First-principles data

Crystal & Symmetry & System & Functional & Remark & Result & measured \\
\hline
cubic ZnMg$_{3}$O & Pm$\bar{3}$m, No. 221 & - & HSE06 & without LO-TO splitting & highest phonon wavenumber at q = 0 (without LO–TO splitting) 374 cm^-1 & - \\
FeBiTe & P21/c & - & PBEsol & - & bulk elastic modulus 102 GPa & - \\
orthorhombic TiScNO$_{2}$ & I2$_{1}$2$_{1}$2$_{1}$, No. 24 & - & r²SCAN & - & ΔE$_{f}$ -2.88 eV atom⁻¹ & - \\
tetragonal HgCd$_{2}$MgS$_{4}$ & I$\bar{4}$2m, No. 121 & +1% (001) biaxial strain & PBEsol & doubtful & ε(0) 10.8 & - \\
trigonal Zn$_{2}$Ag$_{2}$LaMg & P$\bar{3}$m1, No. 164 & - & HSE06 & - & lowest zone-centre optic mode frequency (negative when imaginary) 61.35 cm^-1 & - \\
orthorhombic ZnHg$_{3}$Te$_{4}$ & Amm2, No. 38 & - & PBEsol & - & average volume per atom 32.8 A^3/atom & - \\
orthorhombic TiPbO$_{3}$ & Pnma, No. 62 & at the lattice parameters of CaTiO$_{3}$ & DD-RSH-CAM & - & calculated VBM–CBM gap 2.92 eV & - \\
tetragonal AlTi$_{4}$Mg$_{3}$ & P4/mmm, No. 123 & - & rSCAN & - & electronic DOS in a window of about ±0.2 eV centered on the Fermi energy 0.724 states/eV per atom & - \\
tetragonal Pt$_{2}$PdFe & P4/mmm, No. 123 & uniaxially strained by +1.5% along [110] & PET-OMat-S (machine-learned potential) & without LO-TO splitting & highest phonon wavenumber at q = 0 (without LO–TO splitting) 205 cm^-1 & - \\
tetragonal In$_{2}$Pt$_{2}$CdMg & P$\bar{4}$m2, No. 115 & - & HSE06 & - & bulk elastic modulus 92 GPa & - \\
cubic Ir$_{3}$Nb & Pm$\bar{3}$m, No. 221 & uniaxially strained by +2% along [111] & r²SCAN & - & unit-cell edge length a 3.916 Å; ρ 18.51 g/cm3; average nearest-neighbour interatomic distance 2.748 Å; shortest Nb–neighbor distance in the first coordination shell 2.748 Å; longest center-to-vertex distance in the Nb coordination polyhedron 2.791 Å; ⟨ε$_{⊥}$⟩ -0.349 % & unstrained Ir3Nb (L12, Pm-3m): density = 18.8 g/cm³; unstrained Ir3Nb (Pm-3m): a = 3.893 Å (diffraction) \\
tetragonal AlB$_{2}$As$_{3}$ & I$\bar{4}$m2, No. 119 & under 10 GPa & PET-OMat-S (machine-learned potential) & - & average κ$_{L}$ at 300 K 86.31 W/(m K); κ$_{lat}$ ⊥ c at 300 K 104.5 W/(m K); κ$_{ph}$ ∥ c at 300 K 49.87 W/(m K); direction-averaged lattice contribution to the thermal conductivity at 300 K with every element isotopically pure 87.56 W/(m K) & - \\
orthorhombic ThCs$_{2}$Br$_{2}$Cl$_{3}$I & Fmm2, No. 42 & - & PBEsol & doubtful: two programs disagree under PBEsol & electron effective mass 2.08 m0 & - \\
rhombohedral Mn$_{2}$Ba$_{3}$O$_{8}$ & R$\bar{3}$m, No. 166 & - & HSE06 & - & ΔE$_{f}$ -2.21 eV atom⁻¹ & - \\
hexagonal Ag$_{2}$V & P6/mmm, No. 191 & - & HSE06 & not the ground state; doubtful & calculated VBM–CBM gap 0.00 eV & - \\
half-Heusler PdYSb & - & -1.2% (001) biaxial strain & LDA & - & ΔE vs. the undeformed cell 3.651 meV/atom; average in-plane normal stress (+ tensile, − compressive) -2.217 GPa & - \\
tetragonal CuAg$_{2}$AsS$_{4}$ & I$\bar{4}$2m, No. 121 & - & HSE06 & without LO-TO splitting & highest phonon wavenumber at q = 0 (without LO–TO splitting) 384 cm^-1 & - \\
monoclinic MgCa$_{2}$N$_{2}$ & C2/m, No. 12 & +1% (001) biaxial strain & AM05 & - & ΔE vs. the undeformed cell 1.508 meV/atom; average in-plane normal stress (+ tensile, − compressive) 1.467 GPa & - \\
tetragonal AlAgSiO$_{4}$ & I$\bar{4}$, No. 82 & - & MACE-MPA-0 (machine-learned potential) & - & lowest zone-centre optic mode frequency (negative when imaginary) 55.61 cm^-1 & - \\
trigonal Sn$_{2}$Co$_{2}$Ge & P$\bar{3}$m1, No. 164 & - & TPSS & - & electronic DOS in a window of about ±0.2 eV centered on the Fermi energy 0.588 states/eV per atom & - \\
Zr3Cu2 & I4/mmm & - & rVV10 & - & average volume per atom 19.0 A^3/atom & - \\
tetragonal CuHfSiP & P4/nmm, No. 129 & - & rMS-RPBEl & doubtful: it includes the strain energy of another functional's geometry & ΔE$_{f}$ -0.65 eV atom⁻¹ & - \\
MgBeC4 & Cmmm & - & MN12-L & - & calculated VBM–CBM gap 2.83 eV & - \\
tetragonal CoMo & P4/mmm, No. 123 & +1% (001) biaxial strain & BEEF-vdW & without LO-TO splitting & highest phonon wavenumber at q = 0 (without LO–TO splitting) 227 cm^-1 & - \\
Cu2Ga2SeSTe2 & C2 & - & r²SCAN & - & electron effective mass 0.09 m0 & - \\
TaNb2TiC4 & P3m1 & - & r2SCAN+rVV10 & doubtful & electronic DOS in a window of about ±0.2 eV centered on the Fermi energy 0.439 states/eV per atom & - \\
K2ZrWO6 & Fm-3m & - & PET-MAD-S 1.6 (machine-learned potential) & without LO-TO splitting & highest phonon wavenumber at q = 0 (without LO–TO splitting) 863 cm^-1 & - \\
triclinic Al$_{4}$CdZn$_{3}$As$_{4}$O$_{4}$ & P1, No. 1 & - & HSE06 & - & ΔE$_{f}$ -1.08 eV atom⁻¹ & - \\
tetragonal AgBaNaGeSe$_{4}$ & I$\bar{4}$, No. 82 & at the lattice parameters of NaBaAgSnSe$_{4}$ & PBEsol & - & lowest zone-centre optic mode frequency (negative when imaginary) 32.29 cm^-1 & - \\
Ti4Mo & I4/m & - & PET-OMAD-S (machine-learned potential) & - & ΔE$_{f}$ -0.04 eV atom⁻¹ & - \\
tetragonal BiMgRb & P4/nmm, No. 129 & -0.75% (110) biaxial strain & LDA & - & lowest zone-centre optic mode frequency (negative when imaginary) 51.70 cm^-1 & - \\
monoclinic CdPb$_{2}$O$_{2}$I$_{2}$ & C2/m, No. 12 & - & rVV10 & - & average volume per atom 26.3 A^3/atom & - \\